Simulation summary

PET-OMat-S+D3(BJ) (machine-learned potential) gives the Hg_In defect (site 2 of 3) in AlGa4In3N8 [R3m] (1/9 substitution) a substitution energy E_sub of 2.95 eV.
PBEsol gives a (100)-oriented CdMgTe2 surface [Pmn21] (11.4 Å thick film) a calculated min. direct gap of 2.012 eV.
MACE-MPA-0 (machine-learned potential) gives the Va_P^{0} defect (site 3 of 3) in Y8P4Se3 [C2/m] (30-atom host supercell, chemical potentials taken from the elemental phases) a formation enthalpy of 3.66 eV.
r2SCAN predicts that the Pb_Al defect (next to 2 N) in Al3NP2 [Imm2] (1/27 substitution) has a substitution energy E_sub of 2.67 eV.
revTPSS predicts that Zr3HfC2 [P-3m1] (remark: doubtful: it includes the strain energy of another functional's geometry) has a formation energy of -0.73 eV atom⁻¹.
HISS gives the Rh_Co defect in CuCoO3 [R-3] (1/8 substitution) (remark: doubtful: the cells may be in different spin or electronic states, so their differences needn't come from the stated change) a M_tot per cell of 16 Bohr magnetons.
HISS predicts that Bi substituting for Ge (next to 3 Hf and 6 Ru) in HfRuGe [Cc] (1 in 12) has a density of states within about 0.4 eV of the Fermi energy of 0.207 states/eV per atom.
PBEsol predicts that a (101)-oriented InAu2 surface [I4/mcm] (13.6 Å thick film) has a workfunction of 4.67 eV.
BEEF-vdW predicts that a (110)-oriented Al2IrCr surface [Fm-3m] (8.5 Å thick film) (remark: doubtful: it includes the strain energy of another functional's geometry) has a specific surface energy of 1.77 J m⁻².
r2SCAN predicts that Ag5Te2Se [C2/c] has a density of states within about 0.4 eV of the Fermi energy of 0.367 states/eV per atom.
r2SCAN gives a (010)-oriented SnKH surface [P21/m] (11.4 Å thick film) a specific surface energy of 0.44 J m⁻².
PBEsol predicts that the Co_Pt defect (14-fold site) in Pt3Sc2Ca [P4/mmm] (1/12 substitution) has a substitution energy E_sub of 1.84 eV.
PBEsol predicts that a (010)-oriented In2B2As3Sb surface [Cm] (7.4 Å thick film) has an ionization potential of 4.65 eV.
GAM predicts that a (001)-oriented AgHf surface [P4/nmm] (13.1 Å thick film) has a specific surface energy of 3.30 J m⁻².
LDA predicts that geikielite (magnesium titanate) [R-3] (remark: doubtful: it includes the strain energy of another functional's geometry) has a formation energy of -3.38 eV atom⁻¹. As measured, it has a formation enthalpy of -1570 kJ/mol (298 K, Kubaschewski's thermochemical tables).
PBEsol gives KFeS3 [R-3m] a cell volume per atom of 20.8 Å³/atom.
PBEsol predicts that Ba4Zn4P2BiSbO2 [P1] (remark: doubtful: it relaxed to a cell whose proportions differ from the given one's by over 8%) has a m_e* of 0.20 m_e.
PBEsol predicts that a (010)-oriented iron diantimonide surface [Pnnm] (16.1 Å thick film) (remark: doubtful) has a net magnetic moment μ of 0.14 μ_B/atom.
HSE06 gives the Ge_As defect in Sc3AsS2 [C2/m] (1/5 substitution) a density of states within about 0.4 eV of the Fermi energy of 0.342 states/eV per atom.
PBEsol predicts that a (001)-oriented Cu2Pd surface [I4/mmm] (4.5 Å thick film) (remark: doubtful) has a workfunction of 4.58 eV.
HISS predicts that a (100)-oriented HfSeTe surface [F-43m] (9.7 Å thick film) has an ionization potential of 5.50 eV.
HSE06 gives the Sb_In^{0} defect (site 1 of 4) in Ga2In4AsSb5 [P3m1] (36-site supercell) (remark: doubtful) a M_tot per cell of 0.500 Bohr magnetons and a largest on-site spin moment of 0.122 Bohr magnetons.
PBEsol predicts that Cd5SSe3Te [R3m] has a lowest Γ-point phonon frequency excluding acoustic modes (imaginary reported as negative) of 21.80 cm-1.
vdW-DF-cx gives the I_S defect (site 6 of 6) in ReMo3S6Te2 [P1] (1/12 substitution) (remark: doubtful: it includes the strain energy of another functional's geometry) a substitution energy E_sub of 1.40 eV.
r2SCAN+D3(BJ)+SOC predicts that a (110)-oriented Ag2Pt3 surface [I4/mmm] (3.9 Å thick film) (remark: doubtful) has a density of states within about 0.2 eV of the Fermi energy of 1.026 states/eV per atom.
r2SCAN predicts that AgCNS [C2/c] has a cell volume per atom of 17.8 Å³/atom. Measurements on it find a volume of 17.71 Å³/atom (diffraction).
PBEsol gives Al2CuNi2Ti [Amm2] a bulk modulus B of 160 GPa.
r2SCAN predicts that the Va_F^{0} defect (4-fold site) in MnKRb2F6 [I4/m] (30-site supercell) has an average displacement of first-nearest-neighbor atoms away from the defect site of 0.042 angstrom and a largest host-atom relaxation distance of 0.547 angstrom.
PBEsol predicts that the (010) surface of Ba2Ag [Pnma] (4.8 Å film) has a density of states within about 0.2 eV of the Fermi energy of 0.927 states/eV per atom.
HSE06 predicts that the Li_i^{0} defect in Cu2MgO4 [Imma] (28-atom host supercell, chemical potentials taken from the elemental phases) (remark: doubtful: it includes the strain energy of another functional's geometry) has a formation enthalpy of -5.73 eV.
r2SCAN gives the Va_Sn^{0} defect in Sn2Zr6O [P4/mnc] (36-site supercell) an average displacement of first-nearest-neighbor atoms away from the defect site of 0.003 angstrom and a largest host-atom relaxation distance of 0.100 angstrom.
rVV10 predicts that SiBi4Te7 [P-3m1] has a formation energy of -0.14 eV atom⁻¹.